Simulation summary

Formula; Space group; Case; Theory; Remark; Result; experimental value
(111)-oriented CoCu2 surface; Fm-3m, no. 225; film thickness 12.8 Å; DFT (PBE); doubtful: the cells may differ in a second way, such as a distortion that only some of them made, so their differences needn't come from the stated change; electron work function 4.14 eV; -
(110)-oriented FeNi3B2 surface; Fmm2, no. 42; film thickness 7.3 Å; SevenNet-l3i5 (machine-learned potential); -; surface energy per unit area 2.46 J/m²; -
GeSi2O6; C2; neutral O vacancy (site 2 of 3), 36-atom cell; DFT (PBE); -; "avg. 1NN radial relaxation around the defect (+ outward, − inward) -0.274 Å; maximum atomic displacement in the host lattice 0.589 Å"; -
(100)-oriented YNi2B2C surface; I4/mmm, no. 139; film thickness 5.3 Å; DFT (PBEsol); -; near-Fermi-level density of states (DOS, window half-width ≈ 0.2 eV) 0.504 states/eV per atom; -
(100)-oriented ordered Sn0.5Ge0.5 surface; Pmm2, no. 25; hydrogen-terminated film, 15.3 Å thick; DFT (PBEsol); -; near-Fermi-level density of states (DOS, window half-width ≈ 0.2 eV) 0.013 states/eV per atom; -
B2 YZn; Pm-3m; -; SCAN; -; near-Fermi-level density of states (DOS, window half-width ≈ 0.4 eV) 0.794 states/eV per atom; -
(110)-oriented zinc-blende BP surface; -; film thickness 9.6 Å; HSE06@PBE; -; ionization potential (IP) 6.01 eV; -
TiSnSe4; P-3m1, no. 164; neutral missing Ti atom (v_Ti), 24-atom supercell, elemental reference states; PBE+D3(BJ); -; E_f 5.02 eV; -
(010)-oriented ordered W0.5Mo0.5 surface; Cmmm, no. 65; film thickness 9.0 Å; DFT (PBE); -; "avg. NN distance r_NN 2.678 Å; slab thickness between the outermost nuclei 6.583 Å; shortest interatomic contact 2.673 Å"; -
PtPdSi2; Pmc2_1, no. 26; -; DFT (PBEsol); -; "near-Fermi-level density of states (DOS, window half-width ≈ 0.4 eV) 0.249 states/eV per atom; VRH shear modulus G 73.48 GPa; polycrystalline Young's modulus (Hill) 194.5 GPa; ν_VRH 0.323"; -
(010)-oriented Na3AlGeSe surface; Ima2, no. 46; film thickness 20.6 Å; DFT (PBEsol); -; surface energy per unit area 0.27 J/m²; -
Cd3Hg2ZnTe6; P3m1; -; DFT (PBE); -; "length of lattice vector a 4.628 Å; c lattice constant 22.86 Å"; -
ZrGa2-type TiAl2; -; neutral C interstitial defect (C_i), periodic cell with 36 atoms; DFT (PBEsol); -; near-Fermi-level density of states (DOS, window half-width ≈ 0.4 eV) 0.473 states/eV per atom; -
(100)-oriented CaPd2Ge2 surface; I4/mmm, no. 139; film thickness 6.5 Å; optB88-vdW; doubtful: it includes the strain energy of another functional's geometry; surface energy per unit area 1.08 J/m²; -
Na2AlGaSi4O12; C2; -; hybrid DFT (HSE06); doubtful: it includes the strain energy of another functional's geometry; mixing energy relative to NaAlSi2O6 and NaGaSi2O6 in the C2/c structure 0.524 meV/atom; -
BaSrTi2O6; Amm2, no. 38; P substituting for O (P_O) (site 3 of 3), with 16.7% phosphorus; DFT (PBE); -; "length of lattice vector a 8.783 Å; cell parameter along the b axis 5.868 Å; c lattice constant 5.963 Å; mean distance between the dopant and its 2 nearest neighbours 2.557 Å; relative change in volume per atom 19.07 %"; -
WMoS2Te2; Cm, no. 8; two-dimensional (2D) nanosheet, 1-layer; PBE+D3(BJ); doubtful; ionization potential (IP) 5.81 eV; -
InS; P6_3/mmc, no. 194; two-dimensional (2D) nanosheet, 1-layer; optB86b-vdW; -; electron affinity (EA) 4.68 eV; -
InGaSeTe; Cm, no. 8; two-dimensional (2D) nanosheet, 1-layer; DFT (r2SCAN); -; calculated band gap 1.50 eV; -
Sr2OI2; Ibam, no. 72; -; DFT (PBE); -; mean atomic volume 33.0 Å³/atom; volume 31.09 Å³/atom (173 K, diffraction)
A15 Nb3Sn; -; -; DFT (PBE); -; mean atomic volume 18.7 Å³/atom; volume 18.33 Å³/atom (diffraction)
SnP3; R-3m; (10-11) surface, 5.4 Å film; PBE+D3; doubtful: it includes the strain energy of another functional's geometry; surface energy per unit area 0.58 J/m²; -
Li2AuSn; F-43m; (110) surface, 4.6 Å film; DFT (PBEsol); -; near-Fermi-level density of states (DOS, window half-width ≈ 0.2 eV) 0.393 states/eV per atom; -
(010)-oriented InAlO3 surface; Cc, no. 9; film thickness 9.2 Å; DFT (PBE); -; "avg. NN distance r_NN 1.811 Å; slab thickness between the outermost nuclei 8.169 Å; shortest interatomic contact 1.703 Å"; -